First-principles data

compound & space group & system & experiment & theory & result \\
\hline
Ta5Se4 & I4/m, #87 & - & - & PET-OMAD-S (machine-learned potential) & Hill-averaged shear modulus GH 72.81 GPa; polycrystalline Young's modulus (Hill) 186.6 GPa; stiffness matrix element C11 217.4 GPa; stiffness matrix element C12 96.78 GPa; stiffness matrix element C13 103.3 GPa; stiffness matrix element C33 240.8 GPa \\
Li2CdSiS2Te2 & C2 & - & - & PET-OMat-S (machine-learned potential) & Hill-averaged shear modulus GH 15.79 GPa; polycrystalline Young's modulus (Hill) 41.11 GPa; Voigt-Reuss-Hill Poisson ratio ν_VRH 0.302; longitudinal sound velocity vl (polycrystalline) 3.796 km/s; polycrystalline transverse sound velocity 2.022 km/s; Debye temperature from elastic wave velocities 228.6 K \\
cubic potassium tantalate & - & - & shear modulus = 124 GPa, Young's modulus = 316 GPa, C11 = 434.4 GPa (cubic perovskite, single crystal, Brillouin scattering), C12 = 103 GPa (cubic, single crystal, 298 K), C44 = 109 GPa (at room temperature) & DFT (r2SCAN) & Hill-averaged shear modulus GH 135.0 GPa; polycrystalline Young's modulus (Hill) 333.6 GPa; stiffness matrix element C11 462.9 GPa; stiffness matrix element C12 84.13 GPa; stiffness matrix element C44 107.3 GPa \\
GaS2 & P-1 & - & - & rev-vdW-DF2 & Hill-averaged shear modulus GH 14.39 GPa; polycrystalline Young's modulus (Hill) 35.70 GPa; Voigt-Reuss-Hill Poisson ratio ν_VRH 0.240 \\
hcp krypton & P6_3/mmc, #194 & under an applied pressure of 1.5 GPa & - & rVV10 & Hill-averaged shear modulus GH 6.05 GPa; polycrystalline Young's modulus (Hill) 15.94 GPa; stiffness matrix element C11 23.35 GPa; stiffness matrix element C12 12.01 GPa; stiffness matrix element C13 8.41 GPa \\
FeZn2 & Pnma & - & - & MACE-MPA-0 (machine-learned potential) & Hill-averaged shear modulus GH 39.50 GPa; polycrystalline Young's modulus (Hill) 106.0 GPa; Voigt-Reuss-Hill Poisson ratio ν_VRH 0.341; longitudinal sound velocity vl (polycrystalline) 4.593 km/s; polycrystalline transverse sound velocity 2.254 km/s; Debye temperature from elastic wave velocities 318.2 K \\
Pt3V & Pmmn, #59 & - & - & SevenNet-0 (machine-learned potential) & Hill-averaged shear modulus GH 59.74 GPa; polycrystalline Young's modulus (Hill) 166.3 GPa; relative energy vs. the Pm-3m polymorph -54.67 meV/atom; Voigt-Reuss-Hill Poisson ratio ν_VRH 0.392; longitudinal sound velocity vl (polycrystalline) 4.375 km/s; polycrystalline transverse sound velocity 1.844 km/s \\
ZrNb3C2P2 & P3m1 & - & - & MACE-MPA-0 (machine-learned potential) & Hill-averaged shear modulus GH 122.4 GPa; polycrystalline Young's modulus (Hill) 311.0 GPa; stiffness matrix element C11 358.8 GPa; stiffness matrix element C12 132.5 GPa; stiffness matrix element C13 170.4 GPa; stiffness matrix element C33 378.0 GPa \\
LuLi2NaP2 & P-3m1, #164 & - & - & MACE-MPA-0 (machine-learned potential) & Hill-averaged shear modulus GH 43.80 GPa; polycrystalline Young's modulus (Hill) 103.7 GPa; stiffness matrix element C11 138.6 GPa; stiffness matrix element C12 34.43 GPa; stiffness matrix element C13 27.80 GPa; stiffness matrix element C33 66.32 GPa \\
AgNbHfMg & P4mm, #99 & - & - & PET-MAD-S 1.6 (machine-learned potential) & Hill-averaged shear modulus GH 20.60 GPa; polycrystalline Young's modulus (Hill) 57.51 GPa; stiffness matrix element C11 151.4 GPa; stiffness matrix element C12 42.15 GPa; stiffness matrix element C13 79.90 GPa; stiffness matrix element C33 124.8 GPa \\
Tl7Pt3 & Im-3m, #229 & - & - & MACE-MPA-0 (machine-learned potential) & Hill-averaged shear modulus GH 15.50 GPa; polycrystalline Young's modulus (Hill) 42.15 GPa; stiffness matrix element C11 68.57 GPa; stiffness matrix element C12 40.94 GPa; stiffness matrix element C44 16.73 GPa; Voigt-Reuss-Hill Poisson ratio ν_VRH 0.360 \\
Co4MoTa & P-3m1, #164 & - & - & EAM (force field) & Hill-averaged shear modulus GH 61.75 GPa; polycrystalline Young's modulus (Hill) 166.4 GPa; stiffness matrix element C11 281.0 GPa; stiffness matrix element C12 139.5 GPa; stiffness matrix element C13 128.5 GPa; stiffness matrix element C33 281.1 GPa \\
niobium gallium carbide & R-3m, #166 & - & - & SevenNet-0 (machine-learned potential) & Hill-averaged shear modulus GH 47.66 GPa; polycrystalline Young's modulus (Hill) 129.9 GPa; stiffness matrix element C11 212.7 GPa; stiffness matrix element C12 113.5 GPa; stiffness matrix element C13 133.6 GPa; stiffness matrix element C33 240.0 GPa \\
ZnHg2CdS4 & P1, #1 & - & - & SevenNet-0 (machine-learned potential) & Hill-averaged shear modulus GH 15.62 GPa; polycrystalline Young's modulus (Hill) 42.65 GPa; highest Γ-point phonon frequency of the simulation cell 280.6 cm⁻¹; relative energy vs. I-42m ordering 3.991 meV/atom; Voigt-Reuss-Hill Poisson ratio ν_VRH 0.365; longitudinal sound velocity vl (polycrystalline) 3.541 km/s \\
Zr5TiGa2C2 & Amm2 & - & - & MACE-MPA-0 (machine-learned potential) & Hill-averaged shear modulus GH 66.47 GPa; polycrystalline Young's modulus (Hill) 170.9 GPa; Voigt-Reuss-Hill Poisson ratio ν_VRH 0.285; longitudinal sound velocity vl (polycrystalline) 5.810 km/s; polycrystalline transverse sound velocity 3.185 km/s; Debye temperature from elastic wave velocities 411.9 K \\
Cd3HgZnS5 & R3m & - & - & SevenNet-0 (machine-learned potential) & Hill-averaged shear modulus GH 15.38 GPa; polycrystalline Young's modulus (Hill) 42.18 GPa; stiffness matrix element C11 78.79 GPa; stiffness matrix element C12 43.94 GPa; stiffness matrix element C13 38.44 GPa; stiffness matrix element C33 92.95 GPa \\
strontium metatantalate & P4/mmm, #123 & - & - & DFT (r2SCAN) & Hill-averaged shear modulus GH 100.9 GPa; polycrystalline Young's modulus (Hill) 262.2 GPa; stiffness matrix element C11 458.1 GPa; stiffness matrix element C12 67.92 GPa; stiffness matrix element C13 118.3 GPa \\
Zn4FeSc2Ge2 & I4/mmm, #139 & - & - & MACE-MPA-0 (machine-learned potential) & Hill-averaged shear modulus GH 40.94 GPa; polycrystalline Young's modulus (Hill) 106.9 GPa; stiffness matrix element C11 136.3 GPa; stiffness matrix element C12 63.39 GPa; stiffness matrix element C13 71.16 GPa; stiffness matrix element C33 140.3 GPa \\
InK2H5 & P4/mmm, #123 & - & - & DFT (LDA) & Hill-averaged shear modulus GH 12.65 GPa; polycrystalline Young's modulus (Hill) 31.55 GPa; stiffness matrix element C11 39.09 GPa; stiffness matrix element C12 1.44 GPa; stiffness matrix element C13 11.80 GPa \\
Ti2Fe2Rh2AlGa & P-4m2 & - & - & MACE-MPA-0 (machine-learned potential) & Hill-averaged shear modulus GH 92.00 GPa; polycrystalline Young's modulus (Hill) 238.5 GPa; stiffness matrix element C11 326.8 GPa; stiffness matrix element C12 114.9 GPa; stiffness matrix element C13 145.8 GPa; stiffness matrix element C33 290.8 GPa \\
TaV2Mo2Si10 & I4/mmm & - & - & MACE-MPA-0 (machine-learned potential) & Hill-averaged shear modulus GH 142.1 GPa; polycrystalline Young's modulus (Hill) 351.9 GPa; stiffness matrix element C11 363.9 GPa; stiffness matrix element C12 163.2 GPa; stiffness matrix element C13 115.1 GPa; stiffness matrix element C33 507.1 GPa \\
LiNGeO & R-3, #148 & - & - & MACE-MPA-0 (machine-learned potential) & Hill-averaged shear modulus GH 16.29 GPa; polycrystalline Young's modulus (Hill) 43.99 GPa; stiffness matrix element C11 71.45 GPa; stiffness matrix element C12 34.50 GPa; stiffness matrix element C13 41.74 GPa; stiffness matrix element C33 62.26 GPa \\
Zn4Mg2SeTe5 & P3m1, #156 & in the Cd2Zn4SeTe5 lattice & - & DFT (PBEsol) & Hill-averaged shear modulus GH 17.94 GPa; polycrystalline Young's modulus (Hill) 47.45 GPa; stiffness matrix element C11 72.58 GPa; stiffness matrix element C12 30.50 GPa; stiffness matrix element C13 27.80 GPa \\
W2HfS5Te & Cm & - & - & PET-MAD-S 1.6+D3(BJ) (machine-learned potential) & Hill-averaged shear modulus GH 22.37 GPa; polycrystalline Young's modulus (Hill) 56.45 GPa; Voigt-Reuss-Hill Poisson ratio ν_VRH 0.262 \\